Computed values

WMoSSe3 (space group Cm) by PBE+D3(BJ) -> mean atomic volume 19 Å³/atom
otavite (CdCO3) by PBEsol -> mean atomic volume 11 Å³/atom [observed: volume = 11.39 Å³/atom (diffraction)]
YMoSe3 (space group P3m1) by PBE+D3(BJ) -> mean atomic volume 26 Å³/atom
Sr3ZrTiRuO9 (space group P3m1) by MACE-MPA-0 (machine-learned potential) -> mean atomic volume 13 Å³/atom
trigonal TaPbSeS (space group P31m, #157) by PBE -> mean atomic volume 24 Å³/atom
SnGeSi2O8 (space group C2) by PBEsol -> mean atomic volume 15 Å³/atom
monoclinic ordered Ta0.5Nb0.5AsSb (space group Cm, #8) by PBEsol -> mean atomic volume 20 Å³/atom
trigonal SrCd2P2 (space group P-3m1, #164) by SevenNet-l3i5+D3(BJ) (machine-learned potential) -> mean atomic volume 23 Å³/atom